Simulation summary

compound & symmetry & system & functional & remark & result & measured \\
\hline
trigonal As2GaIn2Sb & #156 & -0.8% uniaxial strain along [0001] & DFT-r2SCAN & - & average lateral strain 0.193 % & - \\
beta-cristobalite SiO2 & I-42d & +2% uniaxial strain along [100] & DFT-HSE06 & - & average volume per atom 15.9 Å³ per atom & unstrained SiO2 (P3221): volume = 12.56 Å³/atom (298 K, diffraction) \\
Cs2Pt3Te4 & Fmmm & - & DFT (LDA) & - & hole effective mass (harmonic mean over directions) 0.375 m0 & - \\
rhombohedral ordered Sr0.5Ca0.5Br & #166 & -1.5% uniaxial strain along [1-100] & DFT-PBEsol & without LO-TO splitting & top zone-centre optical mode 163 1/cm & - \\